trigonal Sn3SSe5 (space group #156) by HSE06+D3(BJ) -> calculated band-gap energy 1.29 eV [experiment: Sn3SSe5 (alloy, P-3m1): optical gap = 1.41 eV (300 K, piezoreflectance)]
monoclinic Hg2Cd4S3TeSe2 (space group #8), -3.6% biaxial strain in the (001) plane by HISS -> calculated band-gap energy 0.88 eV
monoclinic ordered Mg0.25Zn0.25Hg0.5S (space group #8) by DFT (r2SCAN) -> calculated band-gap energy 0.99 eV
monoclinic AlZrHf (space group #6) by HISS -> calculated band-gap energy 0.00 eV
monoclinic ordered Ca2Mg0.5Zn0.5O3 (space group #12) by hybrid DFT (HSE06) -> calculated band-gap energy 5.28 eV
Sn2Ge3SeTe4 (space group R3m) by hybrid DFT (HSE06) -> calculated band-gap energy 0.55 eV
tetragonal Cu2Ta3ZrHf2 (space group #107) by DFT (PBEsol) (remark: doubtful: it relaxed to a cell whose proportions differ from the given one's by over 8%) -> calculated band-gap energy 0.00 eV
BaAs (space group P-6m2), on the lattice of BaSb by MVS -> calculated band-gap energy 0.63 eV
orthorhombic MoB, +1.6% biaxial strain in the (001) plane by hybrid DFT (HSE06) -> calculated band-gap energy 0.00 eV [experiment: unstrained MoB (β, Cmcm): band gap = 0 eV (metallic, no gap)]
hexagonal InSbO2 (space group #194) by hybrid DFT (HSE06) -> calculated band-gap energy 0.00 eV
Sr4SeS2Te (space group Pmmm) by DFT (LDA) -> calculated band-gap energy 1.91 eV
B19 TiPt (space group Pmma) by vdW-DF3-opt1 -> calculated band-gap energy 0.00 eV